NaGaO2 (Pna21): calculated and measured properties

Volume
- calculated, the RPA on the volume (on PBEsol's orbitals): 13.18 Å³/atom
- calculated, SevenNet-0 (machine-learned potential): 13.71 Å³/atom
- calculated, r2SCANh: 13 Å³/atom
- calculated, GGA-PBE: 13.69 Å³/atom
- calculated, PET-OMAD-S (machine-learned potential): 13.28 Å³/atom
- calculated, GGA-PBEsol: 13.2 Å³/atom
- calculated, HSE: 13.23 Å³/atom
- calculated, MACE-MPA-0 (machine-learned potential): 13.76 Å³/atom
- calculated, r2SCAN+rVV10: 12.93 Å³/atom
- calculated, SevenNet-0+D3(BJ) (machine-learned potential): 13.3 Å³/atom
- calculated, r²SCAN: 13.1 Å³/atom
- expt.: 13.12 Å³/atom (diffraction)

Density
- calculated, r²SCAN: 3.95 g/cm³
- calculated, GGA-PBEsol: 3.916 g/cm³
- calculated, r2SCANh: 3.98 g/cm³
- calculated, HSE: 3.91 g/cm³
- calculated, r2SCAN+rVV10: 4 g/cm³
- calculated, GGA-PBE: 3.767 g/cm³
- expt.: 3.91 g/cm³ (β-NaFeO2 type)